Calculated properties

HSE run on Pr3CBr5 (C2/m) (remark: 4f levels left out) finished: calculated energy gap = 2.7 eV
r2SCAN+rVV10 run on AlPS4 (P-42c) finished: atomic volume = 24 Å³ per atom; vs experimental value: AlPS4 (P222): volume 23.99 Å³/atom (diffraction)
r2SCAN+rVV10 run on Li2FeO4 (Fd-3m) finished: shear modulus G = 47 GPa, Young's modulus (Y) = 119 GPa
HSE run on KSr2GdSn12O16 (P3) finished: calculated smallest valence-to-conduction band separation at the same k-point = 2.35 eV